Calculated properties

1. Au (gold): CHGNet 0.3.0 (machine-learned potential) modulus of rigidity (Hill average) 7.73 GPa, VRH-averaged elastic modulus E 22.63 GPa, C11 115.3 GPa, C12 103.4 GPa, C44 9.19 GPa, VRH Poisson's ratio 0.465 [measured: shear modulus = 28 GPa (hard), Young's modulus = 74.5 GPa (polycrystal, cast), C11 = 201.6 GPa (single crystal, 0 K), C12 = 157 GPa (fcc), C44 = 42.2 GPa (fcc), Poisson's ratio = 0.42 (fcc)]
2. tetragonal Mg2CdZnO4 (space group P4/mmm, No. 123), phosphorus incorporated on the oxygen sublattice (next to 2 Cd and 4 Mg), 1 in every 16 substituted: HSEsol (remark: doubtful) calculated widest band gap in the vicinity of the Fermi level 0.273 eV
3. cubic CaCd3(111) surface (space group Pm-3m, No. 221), t_film = 7.9 Å: DFT-PBEsol work function Φ 3.4 eV
4. WMoSi4, (100) film, about 8 Å thick ({001} on the underlying tetragonal axes): PW91 density of electronic states g(E) within roughly 0.2 eV on either side of the Fermi level 0.516 states/eV per atom